cadmium mercury selenide (CdHg3Se4) (#215) / PBEsol / volume per atom 28.8 Å3/atom
Mo2AlC MAX phase (P63/mmc) / TM / volume per atom 13.1 Å3/atom
rhombohedral barium bismuthate / vdW-DF2 / volume per atom 18.1 Å3/atom [experiment: volume 16.52 Å³/atom (diffraction)]
Ga5As4Sb (#160) / HSE06 / volume per atom 24.1 Å3/atom
scandium indium nitride (Sc3InN4) (#221) / LDA / volume per atom 11.3 Å3/atom
intermetallic PdAl2 (#225) / LDA / volume per atom 16.6 Å3/atom
Sn3Rh3Zr3Li2Na (#44) / WC / volume per atom 17.1 Å3/atom
cadmium tin iodide (CdSn2I6) (#12) / rVV10 / volume per atom 39.9 Å3/atom
SiGe7 (#115), ε_[110] = -2%, uniaxial / LDA / volume per atom 22.0 Å3/atom
Hf3Si2 (P4/mbm), -3% biaxial strain in the (110) plane / HSE03 / volume per atom 17.4 Å3/atom
TaWV2Ge2 (P4mm) / mBEEF / volume per atom 14.5 Å3/atom
Cd2Ge2AsP3 (#5) / PBEsol / volume per atom 22.8 Å3/atom
manganese calcium selenide (MnCaSe2) (#166) / MACE-MPA-0 (machine-learned potential) (remark: not the ground state) / volume per atom 23.7 Å3/atom
tantalum vanadium silicide (Ta2VSi6) (#21) / r2SCAN / volume per atom 13.8 Å3/atom
Ga4In2PSb5 (P3m1), -1.2% biaxial strain in the (11-20) plane / r2SCAN / volume per atom 29.0 Å3/atom
Al2NP (Pmc21) / SevenNet-l3i5+D3(BJ) (machine-learned potential) / volume per atom 14.2 Å3/atom